{"formula": "tetragonal NbNi9Ga2", "sg": "P4/mmm", "xc": "GGA-PBEsol", "cell length a [Å]": 3.576, "c lattice constant [Å]": 10.57, "density ρ [g/cm^3]": 9.346, "mean nearest-neighbour distance [Å]": 2.494, "shortest Nb nearest-neighbour distance [Å]": 2.529, "first-shell Nb bond distance (max.) [Å]": 2.538}
{"formula": "monoclinic GeSi3O8", "sg": "C2/m", "xc": "DFT-LDA", "cell length a [Å]": 8.420, "lattice parameter b [Å]": 5.451, "c lattice constant [Å]": 4.221, "density ρ [g/cm^3]": 4.883, "mean nearest-neighbour distance [Å]": 1.771, "∠(a, c) of the conventional cell [°]": 90.41}
{"formula": "Ge2SSe", "case": "sheet", "xc": "DFT-LDA", "cell length a [Å]": 3.824, "lattice parameter b [Å]": 7.902, "mean nearest-neighbour distance [Å]": 2.427, "geometric thickness (center to center of the outermost atoms) [Å]": 2.674}
{"formula": "half-Heusler TiPtGe", "experiment": "a = 5.935 Å (powder, diffraction)", "xc": "GGA-PBE", "cell length a [Å]": 5.986, "density ρ [g/cm^3]": 9.774, "mean nearest-neighbour distance [Å]": 2.592}
{"formula": "rhombohedral MgTi4O8", "sg": "R-3m", "case": "+1.5% biaxial strain in the (0001) plane", "xc": "GGA-PBEsol", "cell length a [Å]": 6.044, "c lattice constant [Å]": 13.92, "density ρ [g/cm^3]": 3.888, "mean nearest-neighbour distance [Å]": 2.007, "shortest Mg nearest-neighbour distance [Å]": 2.162, "first-shell Mg bond distance (max.) [Å]": 2.162}
{"formula": "orthorhombic In3GaAs4", "sg": "Amm2", "xc": "GGA-PBEsol", "cell length a [Å]": 4.228, "lattice parameter b [Å]": 8.467, "c lattice constant [Å]": 11.97, "density ρ [g/cm^3]": 5.531, "mean nearest-neighbour distance [Å]": 2.547}
{"formula": "Cd4SbB3O10", "sg": "Cm", "case": "-1% biaxial strain in the (010) plane", "xc": "GGA-PBE", "cell length a [Å]": 7.953, "lattice parameter b [Å]": 16.35, "c lattice constant [Å]": 3.538, "density ρ [g/cm^3]": 5.606, "mean nearest-neighbour distance [Å]": 1.651, "shortest O nearest-neighbour distance [Å]": 1.380}
{"formula": "monoclinic ZrTiNb4N6", "sg": "C2", "case": "+1.6% biaxial strain in the (001) plane", "xc": "r²SCAN", "cell length a [Å]": 5.578, "lattice parameter b [Å]": 9.355, "c lattice constant [Å]": 5.312, "density ρ [g/cm^3]": 7.514, "mean nearest-neighbour distance [Å]": 2.169, "shortest Nb nearest-neighbour distance [Å]": 2.146}